DFT results

MnCo7O12 (space group P-1); PBE+U; largest on-site spin moment 4.580 Bohr magnetons
ordered Tl3Si0.5Ge0.5F7 (space group Cmmm), P = 1.5 GPa; DFT (PBE); computed minimum direct band gap 3.509 eV
tetragonal PbTiO3 (space group P4mm), +1.2% biaxial strain in the (100) plane; DFT (PBEsol); ε(0) 75.6; vs experiment: unstrained PbTiO3 (perovskite, P4mm): static permittivity 200 (approximate value)
ordered W0.5Mo0.5Se2 (space group Pmma), under biaxial strain of +1% in the (100) plane; vdW-DF-cx; computed minimum direct band gap 1.195 eV; vs experiment: unstrained W0.5Mo0.5Se2 (alloy, P63/mmc): smallest direct gap 1.56 eV (optical absorption at room temperature)
AsSe2Te2Y (space group P-6m2); r²SCAN+SOC (remark: doubtful: it includes the strain energy of another functional's geometry); heat of formation -0.60 eV per atom
Cd2SSe (space group Cm), Cm order with 50% unlike pairs; r2SCAN meta-GGA; heat of formation -0.77 eV per atom
O2Sn (space group P6222); PET-OMAD-S+D3(BJ) (machine-learned potential); average volume per atom 22.1 Å^3/atom; vs experiment: O2Sn (P42/mnm): volume 11.97 Å³/atom (diffraction)
SnBrI (space group P3m1); PBE0@PBE; computed minimum direct band gap 3.234 eV